Within DFT-r2SCAN, VSi2 in I4/mmm is found to have a total magnetic moment per atom of 0.00 Bohr magnetons per atom. Within r²SCAN+rVV10, 6H-RbMnCl3 is found to have a site magnetic moment (max.) of 4.36 μB, a μ_0M of 0.00 T and a magnetic energy difference ΔE = E_other − E_FM (lowest-energy other order) of -65 meV per magnetic atom. Experiment gives RbMnCl3 (phase not stated) an ordered moment of 3.9 μB (for Mn, 4.2 K, from (100)+(003)+(101) magnetic lines, neutron diffraction). U2Sc in P6/mmm was studied in DFT-r2SCAN, where its site magnetic moment (max.) equals 1.28 μB, its μ_0M equals 0.00 T, its absolute spin polarisation at the Fermi level equals 0.0 % and its magnetic energy difference ΔE = E_other − E_FM (lowest-energy other order) equals -38 meV per magnetic atom. Within DFT-r2SCAN, LiCoBO3 in P-1 is found to have a formation energy from the elements of -2.06 eV/atom. Within r²SCAN+rVV10, CsCa(OH)3 in R3 is found to have a volume of 13.2 A^3/atom. Fe3Co4Be in Im-3m was studied in DFT-PBE, where its site magnetic moment (max.) equals 2.70 μB, its μ_0M equals 1.83 T, its absolute spin polarisation at the Fermi level equals 14 % and its magnetic energy difference ΔE = E_other − E_FM (lowest-energy other order) equals 141 meV per magnetic atom. Within DFT-r2SCAN, YbFe2Si2 in I4/mmm is found to have a formation energy from the elements of -0.48 eV/atom. Within r²SCAN+U, Fr3MnO4 in P2_1/m is found to have a computed band gap of 2.28 eV. Within DFT-r2SCAN, Cr5ReB4 in Amm2 is found to have a site magnetic moment (max.) of 0.94 μB, a μ_0M of 0.00 T, an absolute spin polarisation at the Fermi level of 0.0 % and a magnetic energy difference ΔE = E_other − E_FM (lowest-energy other order) of -15.9 meV per magnetic atom. Within DFT-PBE, IrIn2 in Fddd is found to have a compression modulus of 110 GPa. Within DFT-r2SCAN, LiTmO2 in I4_1/amd is found to have a volume of 12.0 A^3/atom. K2O3(ClO4) in Pmn2_1 was studied in DFT-r2SCAN, where its volume equals 16.1 A^3/atom. CoTcO4 in I41md was studied in DFT-r2SCAN, where its total magnetic moment per atom equals 0.00 Bohr magnetons per atom. Within HSEsol, Li2CdSiS4 in I-42m is found to have a computed smallest direct gap of 3.99 eV and a theoretical density of 2.93 g cm⁻³. In experiments on Li2CdSiS4 (orthorhombic, Pmn21), the band gap is 3.76 eV and the density is 2.88 g/cm³ (X-ray density). Within DFT-r2SCAN, HfNiP in P-6m2 is found to have a theoretical density of 10.36 g cm⁻³, a cohesive energy of 5.96 eV/atom and a density of states at the Fermi level of 0.542 per eV per atom. Within r²SCANh, ZnIn2Se4 in I-4 is found to have a computed smallest direct gap of 2.05 eV, a theoretical density of 5.30 g cm⁻³ and a formation energy ΔE_cp relative to the most competing phases of -21 meV atom⁻¹. Experimentally, it has a smallest direct gap of 1.82 eV (thiogallate, 300 K, optical) and a density of 5.44 g/cm³ (defect chalcopyrite). NaMoO3 in P-1 was studied in r²SCAN+U, where its total magnetic moment per atom equals 0.00 Bohr magnetons per atom. Cs2RbYF6 in Fm-3m was studied in DFT-PBE, where its theoretical density equals 3.90 g cm⁻³, its formation energy ΔE_cp relative to the most competing phases equals 4 meV atom⁻¹ and its cohesive energy equals 4.65 eV/atom. Within DFT-r2SCAN, K5Th2F13 in Cmc2_1 is found to have a formation energy from the elements of -3.79 eV/atom. LaAuSb in P6_3mc was studied in DFT-r2SCAN, where its computed band gap equals 0.00 eV. ordered ZrSe2.25S0.75 in Pm (gap: HSE06, wavelength: 589, thickness: 500) was studied in an independent-particle absorption spectrum (r²SCAN+rVV10, shifted to HSE06's gap), where its computed offset of the absorption edge above E_g equals 0.37 eV, its spread of the absorption onset energy E_onset between polarisations equals 0.33 eV, its α at λ = 589 nm equals 5.35 per μm, its photovoltaic efficiency limit for an absorber thickness of 500 nm equals 21.5 %, its real part of the complex refractive index at 589 nm equals 3.54 and its birefringence value (Δn) at λ = 589 nm equals 0.965. Within r²SCAN+rVV10, Sb2O3 in P2_1 is found to have a formation energy from the elements of -1.43 eV/atom. When Sb4O6 (solid I) is measured, the formation enthalpy is -1417.1 kJ/mol (298 K). Within r²SCAN+rVV10, K2NiRuH6 in Fm-3m is found to have a formation energy from the elements of -0.05 eV/atom. Within HSEsol, wolframite-type GaTaO4 is found to have a computed energy gap including spin-orbit interaction of 5.22 eV. Experimentally, GaTaO4 (P2/c) has a band gap of 4.61 eV (powder, diffuse reflectance).